LaVO2(IO3)4·H2O (P21): theory against experiment

Volume. In the lab it is 14.03 Å³/atom (293 K, diffraction). Calculations give 14.08 Å³/atom with r²SCAN.